Simulation summary

Formula  Symmetry  System  experimental value  Functional  Result
SrCaNBr  P-3m1  -  -  r2SCAN  mean atomic volume 22.4 Å³ per atom
ordered ZrIn0.5Al0.5  P4/mmm, tetragonal  +0.5% biaxial strain in the (100) plane  -  r2SCAN  mean atomic volume 20.7 Å³ per atom
HgBiAs  P3m1  -  -  r2SCAN  density of states within about 0.4 eV of the Fermi energy 0.225 states/eV per atom
KTaO3  Pm-3m  +1% uniaxial strain along [110]  unstrained KTaO3 (Pm-3m): volume = 12.69 Å³/atom (298 K, diffraction)  PET-OMat-S (machine-learned potential)  mean atomic volume 13.1 Å³ per atom